Computed values

With DFT (PBE), we obtain for tetragonal O3SrTi (space group P4mm) a calculated widest gap near the Fermi level of 1.973 eV and a calculated gap between filled and empty levels of 1.973 eV. Experiment gives O3SrTi (perovskite, Pm-3m) a band gap of 3.25 eV (ellipsometry).

Calculations on an orthorhombic TaW(010) slab (space group Cmmm) (13.9 Å thick layer) with DFT (PBE) yield a work function of 4.8 eV.